{"compound": "LaPtGe(110) surface", "space_group": "I4_1md", "system": "film thickness 6.0 Å", "method": "DFT-PBEsol", "work function [eV]": 3.57}
{"compound": "GeSiC2", "space_group": "R3m", "method": "r2SCAN+D3(BJ)", "calculated smallest direct gap [eV]": 3.122}
{"compound": "chalcopyrite CuAlSe2", "space_group": "I-42d", "method": "PBE+D3(BJ)", "calculated band gap [eV]": 1.20, "experiment": "band gap = 2.71 eV (chalcopyrite)"}
{"compound": "Al4SbAs3", "space_group": "P-43m", "method": "SevenNet-0 (machine-learned potential)", "shear modulus (Hill average) [GPa]": 26.17, "Young's modulus (Hill average) [GPa]": 68.64, "highest zone-centre vibration of the computed cell [cm⁻¹]": 335.0, "energy of mixing from AlAs and AlSb in the F-43m structure [meV/atom]": 14.16}
{"compound": "Cu3Zn2", "space_group": "Immm", "method": "DFT-PBEsol", "density of states within about 0.2 eV of the Fermi level [states/eV per atom]": 0.282}
{"compound": "PdNiGe(100) surface", "space_group": "P4/nmm", "system": "film thickness 7.2 Å", "method": "DFT-r2SCAN", "density of states within about 0.2 eV of the Fermi level [states/eV per atom]": 0.422}
{"compound": "bridgmanite (magnesium metasilicate)", "space_group": "Pnma", "system": "neutral antisite Si on the Mg sublattice (Si(Mg)), simulation box of 40 atoms", "method": "SCAN", "calculated gap between filled and empty levels [eV]": 3.355}
{"compound": "thallium gallium ditelluride(100) surface", "space_group": "I4/mcm", "system": "film thickness 4.2 Å", "method": "DFT-PBEsol", "ionization potential [eV]": 5.16}
{"compound": "HfTiN", "space_group": "Cmmm", "method": "PET-MAD-S 1.6 (machine-learned potential)", "lowest optical phonon at the zone centre (negative if imaginary) [cm⁻¹]": 28.83}
{"compound": "zinc aluminate", "space_group": "I4_1/amd", "system": "Pb substituting for Al (Pb(Al)), sublattice concentration 1/8", "method": "DFT-PBE", "remark": "doubtful", "net spin moment of the cell [μB]": 0.243, "largest spin moment on one atom [μB]": 0.062}
{"compound": "alpha-nickel sulphide", "space_group": "P6_3/mmc", "method": "DFT-PBEsol", "density of states within about 0.4 eV of the Fermi level [states/eV per atom]": 0.703}
{"compound": "Ta5Nb(100) surface", "space_group": "P2/m", "system": "film thickness 8.5 Å", "method": "r2SCAN+D3(BJ)-ATM", "surface energy [J/m²]": 3.16}
{"compound": "TaMoN2(10-10) surface", "space_group": "P-3m1", "system": "film thickness 4.9 Å", "method": "DFT-PBE", "remark": "doubtful", "density of states within about 0.2 eV of the Fermi level [states/eV per atom]": 0.377}
{"compound": "TiNbSi2", "space_group": "Immm", "system": "Zr substituting for Nb, 1 in 8", "method": "DFT-PBE", "density of states within about 0.4 eV of the Fermi level [states/eV per atom]": 0.542}
{"compound": "ordered IrSi0.25Ge0.75", "space_group": "R3", "method": "DFT-r2SCAN", "density of states within about 0.4 eV of the Fermi level [states/eV per atom]": 0.166}
{"compound": "Zn4HfSiO8", "space_group": "I-4", "system": "neutral Zn interstitial (Zn(i)), simulation box of 28 atoms", "method": "DFT-PBEsol", "largest shift of a host atom [Å]": 1.203}
{"compound": "In2Ga2AsN3", "space_group": "Pm", "method": "DFT-PBEsol", "density of states within about 0.4 eV of the Fermi level [states/eV per atom]": 0.118, "energy of mixing from InGaN2 and InGaAs2 in the Pmc21 structure [meV/atom]": 216.1}
{"compound": "Sn2GeSi", "space_group": "P3m1", "system": "(11-20) surface, 6.4 Å film, hydrogen-capped", "method": "DFT-PBE", "surface energy relative to the bulk and H2 molecules [J/m²]": 0.164}
{"compound": "η-AuSn4(001) surface", "space_group": "Ccce", "system": "film thickness 6.5 Å", "method": "DFT-PBEsol", "work function [eV]": 4.10}
{"compound": "In2AlSb2As", "space_group": "P3m1", "system": "neutral missing Sb atom (V(Sb)) (next to 4 In), simulation box of 24 atoms", "method": "DFT-PBEsol", "remark": "doubtful: the moment doesn't fit the electron count, so bands are partly filled on this k-mesh", "net spin moment of the cell [μB]": 0.662, "largest spin moment on one atom [μB]": 0.060}
{"compound": "sodium metaniobate", "space_group": "C2/c", "method": "MACE-MPA-0+D3(BJ) (machine-learned potential)", "volume [Å³ per atom]": 14.0, "experiment": "NaNbO3 (Pbcm): volume = 11.88 Å³/atom (diffraction)"}
{"compound": "wurtzite MgTe", "space_group": "P63mc", "system": "Br substituting for Te, under -0.5% of biaxial strain in the (0001) plane, 1 in 18", "method": "PBE+D3", "remark": "doubtful: it includes the strain energy of another functional's geometry", "substitution energy [eV]": 0.84}
{"compound": "palladium", "method": "DFT-PBEsol", "longitudinal speed of sound in a polycrystal [km/s]": 4.744, "transverse speed of sound in a polycrystal [km/s]": 2.053, "elastic Debye temperature [K]": 282.8, "experiment": "longitudinal speed of sound = 4540 m/s (fcc, 293 K), transverse speed of sound = 1900 m/s (fcc), Debye temperature = 275 K (fcc, 298 K, calorimetric)"}
{"compound": "L12 MnPt3", "space_group": "Pm-3m", "system": "Au substituting for Mn, 1 in 8", "method": "DFT-PBE", "density of states within about 0.4 eV of the Fermi level [states/eV per atom]": 0.878, "spin polarisation near the Fermi level [%]": 23.48, "net spin moment of the cell [μB]": 29.41, "largest spin moment on one atom [μB]": 3.798}
{"compound": "Na2Ba6BiSbO12", "space_group": "R-3", "method": "PBE+D3", "hole mass (harmonic mean over directions) [m_e]": 2.474}
{"compound": "Be2Mg2ZnO5", "space_group": "Imm2", "method": "MACE-MPA-0+D3(BJ) (machine-learned potential)", "energy of formation [eV per atom]": -2.52}
{"compound": "RbCd4As3", "space_group": "R-3m", "method": "DFT-PBEsol", "lattice constant a [Å]": 4.470, "lattice constant c [Å]": 36.67, "experiment": "a = 4.475, c = 36.946 Å (200 K, diffraction)"}
{"compound": "gallium monophosphide(110) surface", "system": "film thickness 9.6 Å", "method": "DFT-PBEsol", "calculated band gap [eV]": 0.85, "experiment": "GaP (F-43m): band gap = 2.24 eV (p-type)"}
{"compound": "Al2InGa9N12", "space_group": "Cm", "method": "SevenNet-0 (machine-learned potential)", "energy of formation [eV per atom]": -0.62}
{"compound": "tungsten monophosphide(11-20) surface", "space_group": "P-6m2", "system": "film thickness 8.0 Å", "method": "DFT-PBEsol", "surface energy [J/m²]": 2.68}
{"compound": "magnesium monoxide", "system": "neutral missing O atom (V(O)), Mg-rich limit, 54-atom supercell", "method": "r2SCAN+rVV10", "defect formation energy [eV]": 1.47}
{"compound": "In3Ga2P4As(11-20) surface", "space_group": "R3m", "system": "film thickness 6.2 Å", "method": "PET-OMAD-S (machine-learned potential)", "surface energy [J/m²]": 0.69}